{"formula": "Hf4AlN3", "sg": "No. 194", "case": "constrained to the Ti4AlN3 lattice", "xc": "LDA", "density of states within about 0.4 eV of the Fermi energy [states/eV per atom]": 0.197}
{"formula": "ordered Ta0.5Nb0.5Al3", "sg": "No. 123", "xc": "PET-OMat-S (machine-learned potential)", "enthalpy of formation [eV per atom]": -0.4}
{"formula": "AuBe5-type ZrNi5", "sg": "F-43m", "xc": "WC", "remark": "doubtful", "magnetic moment [Bohr magnetons per atom]": 0.1}
{"formula": "PbSi3Ge4", "sg": "No. 38", "xc": "SevenNet-0 (machine-learned potential)", "enthalpy of formation [eV per atom]": 0.1}
{"formula": "MnFe2PtNi12", "sg": "R-3m", "xc": "PBEsol", "calculated band gap Eg [eV]": 0.0}
{"formula": "PbSrTi2O6", "sg": "No. 225", "xc": "PBEsol", "volume [A^3/atom]": 12}
{"formula": "SrSnSe2", "sg": "R-3m", "xc": "PET-OMat-S (machine-learned potential)", "modulus of rigidity (Hill average) [GPa]": 25.50, "Young's modulus E in the Hill approximation [GPa]": 64.06, "stiffness matrix element C11 [GPa]": 74.00, "stiffness matrix element C12 [GPa]": 22.91, "stiffness matrix element C13 [GPa]": 32.88, "stiffness matrix element C33 [GPa]": 69.16}
{"formula": "CdIn2S4", "sg": "I-4", "xc": "PBEsol", "stiffness matrix element C33 [GPa]": 44.17, "stiffness matrix element C44 [GPa]": 24.19, "Hill-averaged Poisson ratio": 0.273, "longitudinal sound speed in the polycrystalline material [km s⁻¹]": 3.414, "polycrystalline shear wave velocity [km s⁻¹]": 1.907, "ΘD (elastic) [K]": 215.6, "experimental value": "CdIn2S4 (phase not stated): Debye temperature = 415 K (140 K, calorimetric, effective value from heat capacity at this temperature)"}
{"formula": "Fe2Co3Pt3", "sg": "No. 166", "xc": "SevenNet-0 (machine-learned potential)", "enthalpy of formation [eV per atom]": -0.1}
{"formula": "fluorite-type platinum dialuminide", "sg": "No. 225", "xc": "MACE-MPA-0 (machine-learned potential)", "volume [A^3/atom]": 17, "experimental value": "volume = 17.20 Å³/atom (diffraction)"}
{"formula": "YGaN2", "sg": "P-4m2", "xc": "MACE-MPA-0+D3(BJ) (machine-learned potential)", "stiffness matrix element C44 [GPa]": 29.35}
{"formula": "RuAl3", "sg": "No. 166", "xc": "PBEsol", "volume [A^3/atom]": 15}